formula	symmetry	method	remark	volume [Å³/atom]	experiment
trigonal MgCu$_5$S$_5$Se	P3m1	DFT (r2SCAN)	-	18.5	-
tetragonal Cu$_5$In$_2$Sn	I4/mmm	DFT (PBEsol)	-	15.4	-
orthorhombic BaPbSn$_2$O$_6$	Amm2	DFT (PBEsol)	-	13.9	-
MnO	R-3m	rigid-ion Morse (force field)	doubtful	10.9	MnO (Fm-3m): volume = 10.97 Å³/atom (diffraction)
monoclinic C$_{14}$H$_{10}$N$_4$S$_4$	C2/m	rVV10	-	11.1	-
hexagonal Mg$_2$LaZnAs$_3$	P6$_3$/mmc	PET-OMAD-S+D3(BJ) (machine-learned potential)	-	23.4	-
rhombohedral SrGa$_2$PtO$_6$	R$\bar{3}$	DFT (r2SCAN)	-	13.7	-
trigonal CaMg$_5$As$_4$	P$\bar{3}$m1	PET-MAD-S 1.6 (machine-learned potential)	-	22.2	-